First-principles data

1. BaIrRhO6 [P312]: MS-PBEl atomic volume 15.3 A^3/atom
2. FrK2F3 [P-3m1], +1.2% uniaxial strain along [0001]: LAK atomic volume 21.8 A^3/atom
3. zircon-type hafnium silicate, +2% biaxial strain in the (100) plane: PET-MAD-S 1.6 (machine-learned potential) atomic volume 11.1 A^3/atom; vs lab value: unstrained HfSiO4 (I41/amd): volume 10.73 Å³/atom (diffraction)
4. Pd5IrAg2 [P2/m]: HSE06 atomic volume 15.3 A^3/atom
5. L12 PtCu3: EAM (force field) atomic volume 11.8 A^3/atom
6. ordered MgSe0.5Te0.5 [P4/mmm]: r2SCAN atomic volume 23.5 A^3/atom
7. CrCu3As2 [P-4m2]: PBEsol atomic volume 13.7 A^3/atom
8. gallium monochloride [Cmcm], +0.8% uniaxial strain along [001]: rVV10 atomic volume 25.8 A^3/atom